Task: estimate the GGA-PBE result for Ti₃Pt₂NiGe₃ (space group I4̄m2).
Answer: volume 17.0 Å³/atom

Q: What does MACE-MPA-0 (machine-learned potential) give for ZrV₂Si₆ (space group C222)?
A: The volume is 13.9 Å³/atom.

Q: What does GGA-PBEsol give for In₂GaSbAs₂ (space group P3m1)?
A: The volume is 28.5 Å³/atom.

Task: estimate the r²SCAN result for SnZnSi₂O₆ (space group C2/c).
Answer: volume 13.3 Å³/atom

Task: estimate the PBE+D3(BJ) result for BiInSe₃ (space group R3m).
Answer: volume 26.6 Å³/atom

Task: estimate the GGA-PBEsol result for NbS₂ (space group P4₂/mnm).
Answer: volume 19.7 Å³/atom

Task: estimate the GGA-PBEsol result for L11 NiCu.
Answer: volume 10.7 Å³/atom

Q: What does PET-OMAD-S (machine-learned potential) give for Zr₂Ti₂NbN₅ (space group Immm)?
A: The volume is 10.6 Å³/atom.

Task: estimate the PET-OMat-S (machine-learned potential) result for Si3Ge3N8 (space group P-6).
Answer: volume 11.6 Å³/atom

Q: What does PET-OMAD-S (machine-learned potential) give for ordered Cs₀.₅Rb₀.₅Cl₀.₅Br₀.₅ (space group P4mm)?
A: The volume is 33.7 Å³/atom.

Experimentally, GdVO4 (I41/amd) has a volume of 13.63 Å³/atom (diffraction).
Task: estimate the PET-OMat-S (machine-learned potential) result for zircon GdVO₄.
Answer: volume 14.2 Å³/atom

Q: What does GGA-PBE give for Y₃Ag₃PbSi₂ (space group P6̄)?
A: The volume is 21.7 Å³/atom.